Computed values

With SOGGA, we obtain for Ba2NiF6 (0001) [P-3m1] (film 9.0 angstroms in thickness) a conduction band minimum below the vacuum level of 2.22 eV.
With DFT (r2SCAN), we obtain for Ta3Ru [Fm-3m] a density of states within about 0.4 eV of the Fermi energy of 0.625 states/eV per atom.
With r2SCAN+SOC, we obtain for the neutral Zr vacancy in ZrAg2In [Fm-3m] (simulation box of 32 atoms) a density of states within about 0.4 eV of the Fermi energy of 0.335 states/eV per atom.
With DFT-PBEsol, we obtain for AuAsTe (100) [C2/m] (film 5.9 angstroms in thickness) an E_vac − E_F of 4.30 eV.
With DFT (r2SCAN), we obtain for In2SnSe (110) [I-42d] (film 6.7 angstroms in thickness) an ionization energy of 4.56 eV.
Calculations on SmNi4Sn2 [I4/mcm] with DFT-PBEsol yield a magnetization M of 0.82 μ_B/atom.
Calculations on Sn-site Te in tetragonal SnO (1 out of 16) with r2SCAN+rVV10 yield a density of states within about 0.4 eV of the Fermi energy of 0.058 states/eV per atom.
With DFT (r2SCAN), we obtain for a neutral Ag-on-I antisite in Ba2AgO6I [R-3] (simulation box of 40 atoms) (remark: doubtful) a total magnetic moment per cell of 2 μB and a maximum atom-resolved spin moment of 0.188 μB.
With DFT-PBEsol, we obtain for the neutral Ca vacancy in CaSnO3 [P21/c] (40-atom host supercell, chemical potentials taken from the elemental phases) a formation energy of 9.38 eV.
Calculations on MnCo2Ge [Fm-3m] with DFT (LDA) yield a density of states within about 0.4 eV of the Fermi energy of 0.530 states/eV per atom, a near-E_F spin polarization of 26.63 % and a maximum atom-resolved spin moment of 2.926 μB. Experimentally, it has an ordered moment of 3.25 μB (for Mn, XMCD).
Calculations on a sheet of TiBr2 [C2/m] (4 monolayers) with rev-vdW-DF2 yield a conduction band minimum below the vacuum level of 4.35 eV.
With hybrid DFT (HSE06), we obtain for BaSrPt (11-20) [P3m1] (film 8.8 angstroms in thickness) (remark: doubtful: it includes the strain energy of another functional's geometry) a γ_surf of 0.51 J/m².
With DFT-PBEsol, we obtain for the neutral Li vacancy in LiLuS2 [R-3m] (simulation box of 28 atoms) a calculated largest spacing between adjacent energy levels near the Fermi level of 1.809 eV and a calculated gap between the highest occupied and lowest unoccupied levels of 0.000 eV.
Calculations on MoPd12 [Im-3] with DFT (r2SCAN) yield a density of states within about 0.4 eV of the Fermi energy of 1.121 states/eV per atom.
With DFT (r2SCAN), we obtain for Li2ScMnS4 [P2/m] a lattice constant a of 6.211 Å, a unit cell dimension b of 3.640 Å and a unit-cell edge length c of 6.381 Å.
Calculations on VSn2O6 [C2/m] with LAK (remark: doubtful: it includes the strain energy of another functional's geometry) yield a mixing enthalpy with respect to C2/m SnO2 and C2/m VO2 of 25.06 meV atom⁻¹.
Calculations on Te-site S (site 3 of 7) in Cd7ZnSeTe7 [Cm] (1 out of 21) with DFT (r2SCAN) yield a lattice constant a of 7.860 Å, a unit cell dimension b of 4.538 Å, a unit-cell edge length c of 29.83 Å, a mean dopant-site bond length (CN = 4) of 2.583 Å and a volumetric strain based on volume per atom of -1.339 %.
Calculations on the (010) surface of ZnSiO3 [Pnc2] (3.6 Å film) with HISS yield a calculated E_g of 5.01 eV.
With DFT (LDA), we obtain for the (100) surface of Hf2Ga5 [P4/mbm] (4.7 Å film) a density of states within about 0.2 eV of the Fermi energy of 0.898 states/eV per atom.
With hybrid DFT (HSE06), we obtain for Ti-site vanadium (site 1 of 2) in h-BaTiO3 (1 out of 6) (remark: doubtful: it includes the strain energy of another functional's geometry) a substitutional energy of 2.13 eV.
With DFT (r2SCAN), we obtain for Ca3Al2Ge4 [C2/m] a shortest interatomic contact of 2.497 Å.
With DFT (r2SCAN), we obtain for Al12GeP7As2Sb2 [P1] (mid pair) (remark: doubtful: the reference from which the result counts may be unsound) an E(pair) − E(isolated defects) of 0.100 eV.
With DFT (r2SCAN), we obtain for a neutral Sb interstitial in In7AlAs3Sb5 [P3m1] (simulation box of 48 atoms) (remark: doubtful) a total magnetic moment per cell of 0.471 μB and a maximum atom-resolved spin moment of 0.091 μB.
Calculations on the (110) surface of Ag2SiAs2 [I-42d] (7.2 Å film) with DFT-PBEsol yield a γ_surf of 0.51 J/m².
With vdW-DF-cx, we obtain for ZnSnPSb [Cc] (remark: doubtful: it includes the strain energy of another functional's geometry) an E_form of -0.07 eV per atom.
With DFT (LDA), we obtain for In2Sn [C2/m] (remark: doubtful) a density of states within about 0.2 eV of the Fermi energy of 0.439 states/eV per atom.
With vdW-DF-cx, we obtain for Ag5SF4 (100) [I4/m] (film 7.8 angstroms in thickness) an E_vac − E_F of 5.62 eV.
With r2SCAN+SOC, we obtain for Zr2NbRh (110) [P4/mmm] (film 7.0 angstroms in thickness) a γ_surf of 2.02 J/m².
Calculations on Fe-site Al in FeGe2 [I4/mcm] (1 out of 8) with PBEsol+DMFT yield a largest persistent d-electron local moment in the paramagnet of 1.188 μB and a largest instantaneous d-shell magnetic moment of 1.998 μB.
With MGGAC, we obtain for Sc2MnPd9 [P4/mmm] a density of states within about 0.4 eV of the Fermi energy of 0.688 states/eV per atom, a near-E_F spin polarization of -4.67 % and a maximum atom-resolved spin moment of 4.238 μB.
With DFT (r2SCAN), we obtain for the (110) surface of LaY5Al4 [P4/mmm] (10.0 Å film) (remark: doubtful) a density of states within about 0.2 eV of the Fermi energy of 0.738 states/eV per atom.
Calculations on a neutral Mo-on-vanadium antisite (site 1 of 2) in V2WMoS8 [P3m1] (simulation box of 36 atoms) with PBEsol+DMFT yield a largest persistent d-electron local moment in the paramagnet of 0.480 μB and a largest instantaneous d-shell magnetic moment of 1.807 μB.